Calculated properties

Compound  Symmetry  System  Functional  Remark  Result  experiment
CdI2  -  sheet  DFT-LDA  -  electron affinity (EA) 4.0 eV  -
aluminum nitride (AlN)  -  +1.6% [0001] uniaxial strain  r2SCAN meta-GGA  -  wavenumber of the lowest-lying optical phonon at the Brillouin zone centre (negative if imaginary) 246.6 1/cm  -
boron nitride (BN)  Fmm2  -1% [001] uniaxial strain  GFN1-xTB (tight binding)  -  computed direct band gap 3.882 eV  BN (hexagonal (h-BN), P63/mmc): smallest direct gap = 6.4 eV (film, 300 K, photocurrent spectroscopy)
Sc$_2$InGaO$_6$  P-3m1  +0.75% [0001] uniaxial strain  SevenNet-l3i5 (machine-learned potential)  -  atomic volume 13 Å3/atom  -
fcc Ir  Fm-3m  -  DFT (PBEsol)  -  elastic constant C$_{44}$ 297.2 GPa; Hill-averaged Poisson ratio 0.234; longitudinal wave velocity of the polycrystalline aggregate 5.666 km/s; transverse acoustic velocity v$_T$ in polycrystalline form 3.337 km/s; Debye temperature from elastic constants 456.6 K  C44 = 256 GPa (single crystal, 300 K), Poisson's ratio = 0.26, longitudinal speed of sound = 5.38 km/s (298 K), transverse speed of sound = 3.29 km/s (polycrystal), Debye temperature = 425 K (A1)
Pt$_3$Pd$_5$  Cmm2  (001) biaxial strain, ε = -1%  MACE-MPA-0 (machine-learned potential)  -  atomic volume 15 Å3/atom  -
ScTi$_3$N$_4$  Pm-3m  in the ScAl$_3$N$_4$ lattice  PET-OMat-S (machine-learned potential)  -  bulk modulus B 324 GPa  -
BaBi$_2$Pb  P4/mmm  -  BLYP  -  average DOS within approximately ±0.2 eV of the Fermi level 0.718 states/eV per atom; modulus of rigidity (Hill average) 8.29 GPa; VRH-averaged elastic modulus E 22.74 GPa; elastic constant C$_{11}$ 36.25 GPa; elastic constant C$_{12}$ 23.04 GPa; elastic constant C$_{13}$ 26.02 GPa  -
magnesium selenate (MgSeO$_4$)  Cmcm  in the MgSO$_4$ lattice  DFT (PBEsol)  -  wavenumber of the lowest-lying optical phonon at the Brillouin zone centre (negative if imaginary) 122.2 1/cm; average electronic part of the relative permittivity 3.131; long-wavelength refractive index n$_∞$ averaged over polarisation directions 1.770  -
vanadium(V) oxide (V$_2$O$_5$)  I4/mmm  -  DFT (PBE)  -  atomic volume 16 Å3/atom  V2O5 (Pmmn): volume = 12.80 Å³/atom (292 K, diffraction)
SiGe  P-3m1  (0001) biaxial strain, ε = +3%  GFN1-xTB (tight binding)  -  energy difference ΔE with respect to the unstrained lattice 19.92 meV/atom; mean in-plane normal stress in the tension-positive convention 4.258 GPa  -
rock-salt zinc oxide  Fm-3m  -  DFT (PBEsol)  -  bulk modulus B 189 GPa  bulk modulus = 202.5 GPa (powder, 300 K, high-pressure X-ray diffraction)
Fe$_2$CoPt  P-6m2  -  SevenNet-0 (machine-learned potential)  -  modulus of rigidity (Hill average) 40.00 GPa; VRH-averaged elastic modulus E 114.2 GPa; elastic constant C$_{11}$ 329.7 GPa; elastic constant C$_{12}$ 282.4 GPa; elastic constant C$_{13}$ 210.9 GPa; elastic constant C$_{33}$ 327.7 GPa  -
gallium phosphide (GaP)  -  (001) biaxial strain, ε = +1.6%  DFT (PBE)  without LO-TO splitting  highest Γ-point phonon frequency 336 1/cm  unstrained GaP (zinc blende, F-43m): highest zone-centre phonon = 367.3 cm⁻¹ (300 K, Raman scattering)
GaBP$_2$  R3m  (0001) biaxial strain, ε = -4.5%  r2SCAN meta-GGA  -  a 3.369 angstrom; c lattice constant 17.89 angstrom; ρ 4.037 g/cc; average distance from each atom to its closest neighbor 2.043 angstrom; minimum first-shell coordination distance d$_{min}$ of Ga 2.213 angstrom; longest Ga–neighbour distance in the first coordination sphere 2.329 angstrom  -
BaCuSnO$_4$  I4mm  external pressure of 8 GPa  DFT (PBEsol)  -  atomic volume 13 Å3/atom  -
CaAl$_2$ZrO$_6$  P4/mmm  -  DFT-LDA  doubtful: it includes the strain energy of another functional's geometry  enthalpy of formation -3.3 eV atom⁻¹  -
SnI2  -  sheet  HSE06 hybrid DFT  -  electron affinity (EA) 3.6 eV  -
YSc$_3$InN$_5$  Imm2  external pressure of 10 GPa  DFT (PBE)  -  computed band-gap energy 0.6 eV  -
SnGe$_2$N$_4$  Imma  (001) biaxial strain, ε = -1%  DFT (PBEsol)  -  longest N–neighbour distance in the first coordination sphere 2.149 angstrom; out-of-plane strain normal to (001) 0.853 %  -
In2Ga2P3As  Pmm2  -  GLLB-SC  -  electron effective mass 0.09 m_0  -
titanium dioxide(B)  -  +1.5% (100) biaxial strain, out-of-plane dimension fixed  DFT (PBEsol)  -  hole effective mass (harmonic mean over directions) 3.538 m_0; energy difference ΔE with respect to the unstrained lattice 6.582 meV/atom; mean in-plane normal stress in the tension-positive convention 6.127 GPa  unstrained TiO2 (anatase, I41/amd): hole mass = 0.8 m_e
Ga$_6$PAs$_5$  P3m1  -  r2SCAN meta-GGA  -  computed band-gap energy 1.1 eV  -
La$_2$Co$_2$AlB$_2$  C2/c  -  DFT (PBE)  -  enthalpy of formation -0.3 eV atom⁻¹  -
TaTiC$_2$  P4/mmm  -  DFT-LDA  -  atomic volume 10 Å3/atom  -
Mn$_6$GaAl  Cmmm  -  DFT (PBEsol)  -  computed band-gap energy 0.0 eV  -
Hf$_4$PdCd  C2/m  -  DFT (PBE)  -  a 12.26 angstrom; unit-cell parameter b 3.243 angstrom; c lattice constant 6.501 angstrom; ρ 12.41 g/cc; average distance from each atom to its closest neighbor 2.978 angstrom; conventional-cell β 105.0 degrees  -
10H-zinc sulphide  P6$_3$mc  +1.6% (10-10) biaxial strain, out-of-plane dimension fixed  Stillinger-Weber (force field)  -  energy difference ΔE with respect to the unstrained lattice 4.961 meV/atom; mean in-plane normal stress in the tension-positive convention 2.379 GPa  -
WMoSe3Te  -  sheet, -0.75% uniaxial strain in its plane, at right angles to a shortest lattice vector  DFT (PBEsol)  doubtful  electron affinity (EA) 3.9 eV  -
PbSrHfNbO$_6$  F-43m  -1.5% (001) biaxial strain, out-of-plane dimension fixed  DFT (PBEsol)  -  average DOS within approximately ±0.2 eV of the Fermi level 0.320 states/eV per atom; energy difference ΔE with respect to the unstrained lattice 9.587 meV/atom; mean in-plane normal stress in the tension-positive convention -7.536 GPa  -
PtPdNi$_2$Si$_4$  Pm  (010) biaxial strain, ε = +1%  DFT-LDA  -  a 5.337 angstrom; unit-cell parameter b 3.379 angstrom; c lattice constant 5.837 angstrom; ρ 8.380 g/cc; average distance from each atom to its closest neighbor 2.314 angstrom; minimum first-shell coordination distance d$_{min}$ of Pd 2.416 angstrom  -
triniobium octabromide (Nb$_3$Br$_8$)  R-3m  (0001) biaxial strain, ε = +2%  PBE+D3(BJ)  -  energy difference ΔE with respect to the unstrained lattice 6.964 meV/atom; mean in-plane normal stress in the tension-positive convention 2.240 GPa  -